DFT results

At the a search for surface states (r²SCAN+rVV10) level, CuAu-ordered Ga0.5Al0.5As (P-4m2) (remark: may differ on a face or cut of like energy) shows a calculated portion of the bandgap spanned by surface states of 0.28 eV, a calculated extent of occupied surface states into the band gap of 0.00 eV and a calculated intrusion of empty surface bands into the bulk gap of 0.28 eV.

At the r²SCAN level, the (101) surface of Na3Sn (I4/mmm) shows a γ_surf of 0.33 J m-2.

At the r²SCAN+U level, α-ferric oxide shows a volume of 10.1 A^3/atom. Measurements on Fe2O3 (R-3c) find a volume of 10.06 Å³/atom (diffraction).

At the r²SCAN+rVV10 level, HgY3Se2 (P-3m1) shows a magnetic moment per atom of 0.00 Bohr magnetons per atom.